niobium metal (Nb) (space group #70) | PET-OMAD-S (machine-learned potential) | mean atomic volume 17.8 Å³/atom [experiment: Nb (Im-3m): volume 18.56 Å³/atom (diffraction)]
NaCaLuF<sub>6</sub> (space group #143) | SevenNet-0 (machine-learned potential) | mean atomic volume 12.2 Å³/atom
ordered TiPtAuIn<sub>0.5</sub>Al<sub>0.5</sub> (space group #115) | PBEsol | mean atomic volume 16.3 Å³/atom
PdCd (space group Pnma) | HSE06 | mean atomic volume 17.2 Å³/atom [experiment: PdCd (P4/mmm): volume 16.64 Å³/atom (diffraction)]
AlBN2 (space group Pmc21), +0.5% biaxial strain in the (001) plane | CHGNet 0.3.0 (machine-learned potential) | mean atomic volume 8.2 Å³/atom
In4P3As (space group Amm2) | GFN1-xTB (tight binding) | mean atomic volume 26.9 Å³/atom
Cs<sub>2</sub>AgAuTiS<sub>4</sub> (space group #21), at 1 GPa | MS-PBEl | mean atomic volume 27.9 Å³/atom
PdRu7Si4 (space group I-42m) | PBEsol | mean atomic volume 14.5 Å³/atom
K2NiF4-type rubidium tetrafluorozincate | PBEsol | mean atomic volume 16.6 Å³/atom
Mg5OSe4 (space group I-4m2) | r2SCAN | mean atomic volume 22.0 Å³/atom
Ti<sub>2</sub>VSi<sub>3</sub> (space group #38), +0.8% biaxial strain in the (100) plane | PET-OMat-S (machine-learned potential) | mean atomic volume 14.2 Å³/atom
LaCuAl (space group #44) | PET-OMat-S (machine-learned potential) | mean atomic volume 21.8 Å³/atom
ordered Hg<sub>0.25</sub>Zn<sub>0.75</sub>S (space group #8), at 2 GPa | r2SCAN | mean atomic volume 20.5 Å³/atom
MgZn<sub>2</sub>Se<sub>3</sub> (space group #36) | SevenNet-l3i5 (machine-learned potential) | mean atomic volume 24.8 Å³/atom
LaSbAs<sub>2</sub>O<sub>8</sub> (space group #82) | PBEsol | mean atomic volume 12.6 Å³/atom
La<sub>2</sub>ScSi<sub>2</sub> (space group #71) | PBEsol | mean atomic volume 24.6 Å³/atom